crystal, symmetry, case, functional, result, observed
brownmillerite Sr2MnAlO5, -, -, r²SCAN, bulk modulus 131 GPa, -
bct silicon, "I4/mmm, tetragonal", -, r²SCAN, formation energy 0.1 eV/atom, -
TiNiSi-type LaPtSn, "Pnma, orthorhombic", -, GGA-PBE, density 10.25 g/cm³; energy above competing phases 25 meV/atom; cohesive energy 5.36 eV/atom; states at Fermi level 0.77 per eV per atom, -
MnPd2, "Immm, orthorhombic", -, r²SCAN, shear modulus 52 GPa; Young's modulus 140 GPa, -
KAlF4, P4/mbm, -, HSE, theoretical band gap 9.7 eV, -
LiBO2 (lithium metaborate), "Pna21, orthorhombic", start: r²SCAN, GW (G0W0@r2SCAN), theoretical band gap 11.6 eV, LiBO2 (P21/c): optical gap = 7.56 eV (vacuum-UV transmission cutoff)
Lu2NiCd, "Fm-3m, cubic", -, GGA-PBE, volume 21 Å³/atom, -
ilmenite cadmium titanate, "R-3, rhombohedral", -, r²SCAN, shear modulus 57 GPa; Young's modulus 153 GPa, "CdTiO3 (perovskite, Pnma): shear modulus = 98 GPa (isotropic aggregate)"
1T-Sc2CCl2, "P-3m1, trigonal", -, r2SCAN+rVV10, bulk modulus 49 GPa, -
YHf2CuGa2, "Cmcm, orthorhombic", -, r²SCAN, formation energy -0.4 eV/atom, -
Ba2TiReO6, "P63/mmc, hexagonal", -, r²SCAN, volume 13 Å³/atom, -
Pb2BiO2(AsO4), "Cmc21, orthorhombic", -, r²SCAN, density 7.98 g/cm³; energy above competing phases 8 meV/atom; cohesive energy 4.17 eV/atom, -
ThCr2Si2-type KNi2Se2, I4/mmm, -, r²SCAN, formation energy -0.6 eV/atom, -
Cu2TcBr6, "R-3, rhombohedral", -, r2SCAN with spin-orbit coupling in second variation, orbital moment of the most magnetic atom in r2SCAN 0.013 μB, -
Ag3FeSc3RhO9, "Pmm2, orthorhombic", -, r2SCAN+U, density 5.76 g/cm³; energy above competing phases 31 meV/atom, -
SrMn2O4, "Ama2, orthorhombic", -, r2SCAN+U+rVV10, energy above competing phases 32 meV/atom, -